Computed values

GeS2 (I-42d), +2.4% uniaxial strain along [110], other dimensions held by DFT (PBEsol) (remark: without LO-TO splitting) -> maximum zone-center phonon frequency (no LO-TO splitting) 393 cm-1
Bi2Te3 (R-3c) by DFT (PBEsol) (remark: without LO-TO splitting) -> maximum zone-center phonon frequency (no LO-TO splitting) 125 cm-1; vs experiment: Bi2Te3 (tetradymite, R-3m): highest zone-centre phonon = 134 cm⁻¹ (Raman spectroscopy)
Zn2PBr (P-4m2, no. 115) by DFT (PBEsol) (remark: without LO-TO splitting) -> maximum zone-center phonon frequency (no LO-TO splitting) 397 cm-1
SnHfS2Se2 (Imm2, no. 44) by PET-OMAD-S (machine-learned potential) (remark: without LO-TO splitting) -> maximum zone-center phonon frequency (no LO-TO splitting) 316 cm-1
CaKCsH4 (I4mm, no. 107) by PET-OMAD-S+D3(BJ) (machine-learned potential) (remark: without LO-TO splitting) -> maximum zone-center phonon frequency (no LO-TO splitting) 1249 cm-1
In2Ni3Ge (P6/mmm, no. 191), under biaxial strain of -1.6% in the (11-20) plane by PET-MAD-S 1.6 (machine-learned potential) (remark: without LO-TO splitting) -> maximum zone-center phonon frequency (no LO-TO splitting) 302 cm-1
Cd2Mg2Ca (I4/mmm, no. 139) by PET-OMat-S (machine-learned potential) (remark: without LO-TO splitting) -> maximum zone-center phonon frequency (no LO-TO splitting) 237 cm-1
ScTlS2 (R-3m) by vdW-DF3-opt1 (remark: without LO-TO splitting) -> maximum zone-center phonon frequency (no LO-TO splitting) 310 cm-1